Computed values

hexagonal diamond elemental silicon, -0.5% [1-100] uniaxial strain
functional: DFT (LDA)
cell volume per atom: 19.5 A^3/atom
measured: unstrained Si (Fd-3m): volume = 20.02 Å³/atom (diffraction)

rhombohedral ordered Ge$_{0.1}$Sn$_{0.9}$ [R3m, #160]
functional: GFN1-xTB (tight binding)
remark: without LO-TO splitting
highest phonon wavenumber at q = 0 (without LO–TO splitting): 226 cm^-1

Nb2SeTe3 [P3m1]
functional: PBE+D3(BJ)
calculated density: 7.313 g cm⁻³
average nearest-neighbor distance: 2.725 angstrom
a-axis length: 3.565 angstrom
lattice parameter c: 13.36 angstrom
average distance from the Nb site to its 6 nearest neighbors: 2.742 angstrom

monoclinic Ni$_3$RuSi$_4$ [Pm, #6]
functional: DFT (PBE)
mean density of states in a window of roughly ±0.2 eV centred on E$_F$: 0.227 states/eV per atom

La2TaNbN4 [P-6m2]
functional: DFT (PBEsol)
mean density of states in a window of roughly ±0.2 eV centred on E$_F$: 0.148 states/eV per atom

hexagonal Ni$_3$Ir$_3$GeSi$_2$ [P-6, #174], -1.5% (0001) biaxial strain
functional: DFT (PBE)
lattice strain perpendicular to the (0001) planes: 1.771 %

monoclinic BiInAu$_3$ [P2/m, #10]
functional: DFT (PBE)
E$_{form}$: -0.01 eV atom⁻¹

orthorhombic ZrTaGe2 [#25]
functional: WC
mean density of states in a window of roughly ±0.2 eV centred on E$_F$: 0.482 states/eV per atom

ideal beta-cristobalite germanium(IV) oxide
functional: GLLB-SC
theoretical band gap: 5.32 eV
measured: GeO2 (rutile, P42/mnm): band gap = 4.68 eV (10 K, optical absorption)

monoclinic Ag$_5$LiGe$_2$ [Pm, #6]
functional: DFT (PBEsol)
calculated density: 8.874 g cm⁻³
average nearest-neighbor distance: 2.791 angstrom
a-axis length: 4.965 angstrom
b lattice parameter: 4.581 angstrom
lattice parameter c: 5.689 angstrom
interaxial angle β in the conventional cell: 90.06 degrees

CrBr3, sheet
functional: MACE-MPA-0 (machine-learned potential)
remark: without LO-TO splitting
highest phonon wavenumber at q = 0 (without LO–TO splitting): 288 cm^-1

rhombohedral ordered Ta$_{0.4}$Nb$_{0.6}$P [R-3m, #166]
functional: DFT (r2SCAN)
calculated density: 8.168 g cm⁻³
average nearest-neighbor distance: 2.518 angstrom
a-axis length: 3.578 angstrom
lattice parameter c: 43.76 angstrom
average distance from the P site to its 6 nearest neighbors: 2.529 angstrom

fcc palladium
functional: DFT (r2SCAN)
mean density of states in a window of roughly ±0.2 eV centred on E$_F$: 2.045 states/eV per atom
mean Fermi velocity ⟨v$_F$⟩: 2.923 10⁵ m/s
Voigt–Reuss–Hill shear modulus: 40.33 GPa
Young's modulus (Voigt–Reuss–Hill average): 112.8 GPa
second-order elastic constant C$_{11}$: 213.0 GPa
second-order elastic constant C$_{12}$: 170.5 GPa
measured: shear modulus = 44.1 GPa (polycrystal, 293 K), Young's modulus = 117 GPa (fcc), C11 = 221 GPa (fcc, single crystal), C12 = 176 GPa (single crystal, 300 K)

hexagonal TaCsS$_3$ [P6$_3$mc, #186], -1% (0001) biaxial strain
functional: DFT (PBEsol)
energy difference ΔE with respect to the unstrained lattice: 0.739 meV per atom
mean in-plane normal stress in the tension-positive convention: -0.448 GPa

tetragonal Ni$_2$BaPAs [I4mm, #107]
functional: DFT (LDA)
theoretical band gap: 0.00 eV

NbPO5 [P4/nmm]
functional: DFT (PBEsol)
cell volume per atom: 12.0 A^3/atom
measured: NbPO5 (P4/n): volume = 11.97 Å³/atom (298 K, diffraction)

hexagonal Pd$_4$GeTi [P-6m2, #187], in the Pd$_4$GeSn lattice
functional: PBE+rVV10L
mean density of states in a window of roughly ±0.2 eV centred on E$_F$: 0.771 states/eV per atom

trigonal GeSi$_5$C$_6$ [P3m1, #156], +1.5% [11-20] uniaxial strain
functional: CHGNet 0.3.0 (machine-learned potential)
energy difference ΔE with respect to the unstrained lattice: 1.084 meV per atom
uniaxial tensile stress (negative in compression): 2.172 GPa

CuBi2S4, sheet, on the lattice of MnBi2S4
functional: DFT (r2SCAN)
mean density of states in a window of roughly ±0.2 eV centred on E$_F$: 0.512 states/eV per atom

orthorhombic GeNbCSn [Pmm2, #25]
functional: PET-OMat-S (machine-learned potential)
remark: doubtful: it relaxed to a cell whose proportions differ from the given one's by over 8%
bulk modulus: 79 GPa

In5P3Sb2 [R3m]
functional: DFT (r2SCAN)
cell volume per atom: 29.4 A^3/atom

tetragonal ordered Cs$_{0.5}$Rb$_{0.5}$Au [P4/mmm, #123]
functional: PET-OMat-S (machine-learned potential)
bulk modulus: 11 GPa

niobium indium carbide MAX phase [P6$_3$/mmc, #194], +1.5% (11-20) biaxial strain
functional: DFT (r2SCAN)
mean density of states in a window of roughly ±0.2 eV centred on E$_F$: 0.452 states/eV per atom
energy difference ΔE with respect to the unstrained lattice: 7.266 meV per atom
mean in-plane normal stress in the tension-positive convention: 4.894 GPa

hexagonal ordered Cd$_{0.5}$Zn$_{0.5}$Se [P6$_3$mc, #186], (0001)-plane biaxial strain: +3%, cell clamped out of plane
functional: HSE06@PBE
theoretical band gap: 1.50 eV
measured: unstrained Cd0.5Zn0.5Se (alloy, F-43m): band gap = 2.1 eV (experimental value quoted from Adachi's 2009 compilation)

trigonal InZnNiSb [P3m1, #156], +0.5% (0001) biaxial strain
functional: DFT (PBE)
cell volume per atom: 19.9 A^3/atom

Si8CGe7 [C2], +1.5% biaxial strain in the (001) plane
functional: GFN1-xTB (tight binding)
cell volume per atom: 21.5 A^3/atom

trigonal ordered Ge$_{0.5}$Si$_{0.5}$O$_2$ [P321, #150], -2% (0001) biaxial strain
functional: PET-OMat-S (machine-learned potential)
energy difference ΔE with respect to the unstrained lattice: 3.015 meV per atom
mean in-plane normal stress in the tension-positive convention: -1.479 GPa

rhombohedral ZrHfAl$_4$C$_5$ [R3m, #160], +1.5% (0001) biaxial strain
functional: PET-OMat-S (machine-learned potential)
energy difference ΔE with respect to the unstrained lattice: 7.341 meV per atom
mean in-plane normal stress in the tension-positive convention: 6.322 GPa

β-Mn2V2O7 [C2/m], +2% biaxial strain in the (100) plane
functional: PET-OMat-S (machine-learned potential)
cell volume per atom: 13.5 A^3/atom
measured: unstrained Mn2V2O7 (C2/m): volume = 12.85 Å³/atom (diffraction)

TaW2N3 [R32], +3% biaxial strain in the (0001) plane, other dimensions held
functional: DFT (PBE)
mean density of states in a window of roughly ±0.2 eV centred on E$_F$: 0.514 states/eV per atom
energy difference ΔE with respect to the unstrained lattice: 45.00 meV per atom
mean in-plane normal stress in the tension-positive convention: 20.97 GPa

SnWO5 [I4mm]
functional: DFT (PBE)
a-axis length: 5.327 angstrom
lattice parameter c: 9.348 angstrom
calculated density: 4.790 g cm⁻³
average nearest-neighbor distance: 1.865 angstrom
min. O–1NN distance: 1.797 angstrom
longest center-to-vertex distance in the O coordination polyhedron: 2.021 angstrom

Zr3Co3Ge2Si [P-6]
functional: SevenNet-0 (machine-learned potential)
bulk modulus: 155 GPa